DFT results

| Compound | Space group | Case | experiment | Functional | Remark | Result |
|---|---|---|---|---|---|---|
| Na3Sr2SbO6 | Fddd | - | - | PBE0 | - | calculated band gap 4.77 eV |
| CuScS2 | P3m1 | - | - | r2SCANh | without LO-TO splitting | top optical phonon 374 cm-1 |
| Cu2HgSnTe2Se2 | C2 | - | - | Boltzmann equation in r2SCAN+rVV10 | without scattering by electrons | ratio of the best direction's lattice thermal conductivity to the worst's at 300 K by the Boltzmann equation in r2SCAN 1.44; lattice thermal conductivity in its worst direction at 300 K by the Boltzmann equation in r2SCAN 1.44 W/(m K); mean lattice thermal conductivity in r2SCAN with dispersion forces at 300 K 1.83 W/(m K) |
| Gd2H4S | R-3m | - | - | r2SCAN+rVV10 | - | net moment 0.00 μB/atom |
| Ti2MoIn | P4/mmm | - | - | r2SCAN meta-GGA | - | resistivity at 300 K of a square wire 8 nm wide in r2SCAN, with any correction for spin-orbit coupling 50.8 μΩ cm; Drude lifetime of the electrons at 300 K in r2SCAN, with any correction for spin-orbit coupling 10.0 fs; phonon-limited resistivity at 77 K by Ziman's formula 4.72 μΩ cm; plasma energy in r2SCAN, with any correction for spin-orbit coupling 3.72 eV; rise of the phonon-limited resistivity with temperature at 300 K in r2SCAN, with any correction for spin-orbit coupling 0.372 % per K; ratio of the highest to the lowest resistivity by direction in r2SCAN, with any correction for spin-orbit coupling 1.16 |
| pyrite-type MgSe2 | Pa-3 | - | - | AMSET without the carriers' screening of phonons (r2SCAN's bands fitted to HSE06's, with spin-orbit coupling) | - | share of polar phonons in the pure crystal's scattering of holes at 600 K 96 %; ratio of the best axis's peak power factor with holes at 600 K by AMSET to the worst axis's at that doping 1.0; peak power factor with holes at 600 K by AMSET along the best axis 19.9 μW/(cm K²); conductivity with 10¹⁹ holes per cm³ at 600 K by AMSET 15 S/cm; mobility with 10¹⁹ holes per cm³ at 600 K by AMSET 10 cm²/(V s) |
| T′-La438 | - | - | - | r2SCAN+U | - | net moment 0.00 μB/atom |
| Li6Hg3In | P21/m | - | - | r2SCAN meta-GGA | - | density 7.08 g/cm³; energy above competing phases 9 meV/atom; cohesive energy 1.67 eV/atom; states at Fermi level 0.26 per eV per atom |
| Sr5Nb4O15 | P-3m1 | - | - | MPB, on r2SCAN with the gap of HSE06 | - | least pitch of two waveguides at 450 nm 679 nm |
| LaRhIn5 | P4/mmm | - | - | r2SCAN meta-GGA | - | volume 24.2 Å³/atom |
| BaPd2SnAs | P4/nmm | - | - | r2SCAN meta-GGA | - | energy of formation -0.80 eV/atom |
| Zr3Rh3Ga | Cmcm | - | - | r2SCAN meta-GGA | - | volume 18.0 Å³/atom |
| La4O4Se3 | Amm2 | - | band gap = 1.89 eV (diffuse reflectance) | HSE06 hybrid DFT | - | calculated band gap 2.21 eV |
| Pb4SnTe5 | R-3m | - | Pb0.8Sn0.2Te (alloy, Fm-3m): thermal conductivity = 0.92 W/(m K) (295 K, less the electrons' part) | Boltzmann equation in r2SCAN+rVV10 | - | share of the lattice thermal conductivity that is tunnelling between modes at 300 K by the Boltzmann equation in r2SCAN 31.00 %; ratio of the best direction's lattice thermal conductivity to the worst's at 300 K by the Boltzmann equation in r2SCAN 1.01; lattice thermal conductivity in its worst direction at 300 K by the Boltzmann equation in r2SCAN 1.13 W/(m K); mean width of the phonons, as a share of their frequency, at 300 K by the Boltzmann equation in r2SCAN 5.80 %; mean lattice thermal conductivity in r2SCAN with dispersion forces at 300 K 1.13 W/(m K) |
| Ca2Zn7Ga | P-4m2 | - | - | phonons alone in r2SCAN, at 300 K | - | mean free path of electrons at 300 K in r2SCAN, with any correction for spin-orbit coupling 7.0 nm; phonon-limited resistivity at 300 K 15.67 μΩ cm |
| Mn2CoB2 | Cmmm | - | - | r2SCAN meta-GGA | - | energy of formation -0.37 eV/atom |
| CdZnSn2Sb4 | I-4 | - | - | HSE06+D3 | - | energy of formation -0.02 eV/atom |
| double perovskite Sr2CrTaO6 | - | - | - | r2SCAN+U | - | net moment 0.00 μB/atom |
| ordered Hg0.5Zn0.5S | R3m | temperature: 300, mass of: Hg, mass: 114.8 | - | Boltzmann equation in r2SCAN, with Hg's mass set to 114.8 | - | mean lattice thermal conductivity at 300 K by the Boltzmann equation in r2SCAN, with one element's mass changed 1.85 W/(m K); lattice thermal conductivity in its best direction at 300 K by the Boltzmann equation in r2SCAN, with one element's mass changed 2.05 W/(m K); lattice thermal conductivity in its worst direction at 300 K by the Boltzmann equation in r2SCAN, with one element's mass changed 1.46 W/(m K); ratio of the best direction's lattice thermal conductivity to the worst's at 300 K by the Boltzmann equation in r2SCAN, with one element's mass changed 1.41; mean lattice thermal conductivity with one isotope of each element at 300 K by the Boltzmann equation in r2SCAN, with one element's mass changed 1.87 W/(m K); mean width of the phonons, as a share of their frequency, at 300 K by the Boltzmann equation in r2SCAN, with one element's mass changed 4.78 % |
| La2ZrO5 | Pnma | - | - | HSE06 hybrid DFT | - | net moment 0.00 μB/atom |
| BaCd | Pm-3m | - | - | r2SCAN+rVV10 | - | bulk modulus 24 GPa |
| Ca4TiN4 | P-1 | - | - | BSE on r2SCAN | - | linear dichroism of the N K edge 2.04 Mb; depth of the N K edge's first peak under the conduction band by the Bethe-Salpeter equation -0.3 eV |
| sodium niobate (NaNbO3) | R3c | - | NaNbO3 (orthorhombic, Pbcm): density = 4.55 g/cm³ | r2SCAN meta-GGA | - | density 4.55 g/cm³; energy above competing phases -51 meV/atom; cohesive energy 5.95 eV/atom |
| CuHg2AlTe4 | I-4 | - | - | r2SCAN meta-GGA | - | density 6.68 g/cm³; energy above competing phases -2 meV/atom; cohesive energy 2.50 eV/atom |